## Hf2Ti5IrSi8 (Pm)
PBE results
density of states within about 0.4 eV of the Fermi level: 0.475 states/eV per atom

## TiRuO4 (Cmmm), In substituting for Ti, 1 in 4
r2SCAN results
density of states within about 0.4 eV of the Fermi level: 0.249 states/eV per atom
spin polarisation near the Fermi level: -79.93 %
net spin moment of the cell: 8.996 μB
largest spin moment on one atom: 1.251 μB

## monoclinic Hf1 S1 Se3 Ta1 (Cm, No. 8), antimony substitutional on sulfur, 25% Sb doping
r²SCAN+D3(BJ) results
density of states within about 0.4 eV of the Fermi level: 0.336 states/eV per atom

## trigonal Ga2 N1 P1 (P3m1, No. 156), sulfur substitutional on nitrogen, -2% equibiaxial strain parallel to (0001), S doping level 11.1%
PBE results
density of states within about 0.4 eV of the Fermi level: 0.085 states/eV per atom

## NbMnP (Pnma)
RPBE results
density of states within about 0.4 eV of the Fermi level: 0.803 states/eV per atom
spin polarisation near the Fermi level: -39.74 %
largest spin moment on one atom: 1.065 μB
observed: ordered moment 1.2 μB (for Mn)

## monoclinic Pd1 Pt1 Si1 (C2/m, No. 12), zinc substitutional on palladium, site fraction 1/8
PBE results
density of states within about 0.4 eV of the Fermi level: 0.445 states/eV per atom

## TiGaO3 (R3c)
PBE+U results
density of states within about 0.4 eV of the Fermi level: 0.512 states/eV per atom
spin polarisation near the Fermi level: 97.90 %
largest spin moment on one atom: 0.914 μB

## rhombohedral Ni3 Pt1 Si4 (R3, No. 146), aluminum substitutional on silicon (next to 6 Ni, 1 Pt and 6 Si), 25% Al doping
PBEsol results
density of states within about 0.4 eV of the Fermi level: 0.290 states/eV per atom

## trigonal N1 Nb1 Ta1 (P31m, No. 157), carbon substitutional on nitrogen (site 2 of 2), site fraction 1/9
PBE results
density of states within about 0.4 eV of the Fermi level: 0.379 states/eV per atom

## rhombohedral As1 Sb1 Si1 Zn1 (R3m, No. 160), neutral zinc interstitial, supercell of 28 atoms
PBEsol results
density of states within about 0.4 eV of the Fermi level: 0.175 states/eV per atom

## tetragonal Ag1 Pt2 Zn1 (P4/mmm, No. 123)
WC results
density of states within about 0.4 eV of the Fermi level: 0.475 states/eV per atom

## AlB2-type chromium diboride, neutral chromium vacancy defect, supercell of 24 atoms
PBEsol results
density of states within about 0.4 eV of the Fermi level: 0.600 states/eV per atom
spin polarisation near the Fermi level: 11.95 %
net spin moment of the cell: 0.886 μB
largest spin moment on one atom: 0.759 μB

## trigonal Au1 Cu3 Sn4 (P-3m1, No. 164), manganese substitutional on copper (next to 1 Au, 1 Cu and 6 Sn), site fraction 1/12
PBEsol results
density of states within about 0.4 eV of the Fermi level: 0.363 states/eV per atom
spin polarisation near the Fermi level: -11.43 %
net spin moment of the cell: 2.978 μB
largest spin moment on one atom: 2.750 μB

## D022 vanadium trialuminide (I4/mmm, No. 139), indium substitutional on aluminum (site 1 of 2), site fraction 1/27
r2SCAN results
density of states within about 0.4 eV of the Fermi level: 0.210 states/eV per atom

## Ta2Co (I4/mcm), under -1% of biaxial strain in the (001) plane
LAK results
density of states within about 0.4 eV of the Fermi level: 0.867 states/eV per atom

## tetragonal strontium disilicide, neutral strontium vacancy defect, supercell of 30 atoms
PBE results
density of states within about 0.4 eV of the Fermi level: 0.368 states/eV per atom

## TaNbC2 (P4/mmm)
revPBE results
density of states within about 0.4 eV of the Fermi level: 0.341 states/eV per atom

## monoclinic Hf1 Si8 Ti2 Zr1 (Cm, No. 8)
PBEsol results
density of states within about 0.4 eV of the Fermi level: 0.271 states/eV per atom
energy of mixing from HfTiSi4 and ZrTiSi4 in the Amm2 structure: 0.120 meV/atom

## orthorhombic C2 Cr1 N2 W3 (Fmm2, No. 42), biaxially strained by -2.4% in the ordered crystal's own (001) plane
PBEsol results
density of states within about 0.4 eV of the Fermi level: 0.356 states/eV per atom

## trigonal As1 Ga3 Sb2 (P3m1, No. 156), germanium substitutional on antimony (site 2 of 2), 12.5% Ge doping
PBE results
density of states within about 0.4 eV of the Fermi level: 0.139 states/eV per atom

## orthorhombic copper gallium sulfide (CuGaS2) (Pmn21, No. 31), neutral copper vacancy defect, supercell of 32 atoms
PBE results
density of states within about 0.4 eV of the Fermi level: 0.132 states/eV per atom

## monoclinic ordered Hf2.5Zr0.5N2 (Pm, No. 6)
rSCAN results
density of states within about 0.4 eV of the Fermi level: 0.314 states/eV per atom

## stumpflite (PtSb), neutral boron interstitial, supercell of 32 atoms
PBE results
density of states within about 0.4 eV of the Fermi level: 0.464 states/eV per atom

## rhombohedral zinc silicon arsenide (ZnSiAs2) (R3m, No. 160), gallium substitutional on zinc, 14.3% Ga doping
LDA results
density of states within about 0.4 eV of the Fermi level: 0.172 states/eV per atom

## tetragonal C1 N2 Nb2 V1 (I4/mmm, No. 139)
r2SCAN results
density of states within about 0.4 eV of the Fermi level: 0.504 states/eV per atom

## trigonal Al1 As1 Ga1 N1 (P3m1, No. 156), carbon substitutional on nitrogen (1-fold site), 25% C doping
PBEsol results
density of states within about 0.4 eV of the Fermi level: 0.153 states/eV per atom

## Y3Sc3FeSb2 (Amm2)
AM05 results
density of states within about 0.4 eV of the Fermi level: 1.016 states/eV per atom

## monoclinic As2 P1 Sb1 (Pm, No. 6)
SCAN results
density of states within about 0.4 eV of the Fermi level: 0.185 states/eV per atom

## Au2InGa2 (P63/mmc), neutral B interstitial, 30-atom cell
PBEsol results
density of states within about 0.4 eV of the Fermi level: 0.311 states/eV per atom

## beta-tin, aluminum at a substitutional site, 3.12% Al doping
PBE results
density of states within about 0.4 eV of the Fermi level: 0.526 states/eV per atom

## tetragonal Ga1 Hf2 Sb3 (P-4m2, No. 115), tungsten substitutional on hafnium, 25% W doping
PBEsol+SOC results
density of states within about 0.4 eV of the Fermi level: 0.371 states/eV per atom

## full-Heusler MnCo2Si, iron substitutional on cobalt, 25% Fe doping
revPBE results
density of states within about 0.4 eV of the Fermi level: 0.487 states/eV per atom
spin polarisation near the Fermi level: 78.55 %
net spin moment of the cell: 9.001 μB
largest spin moment on one atom: 2.655 μB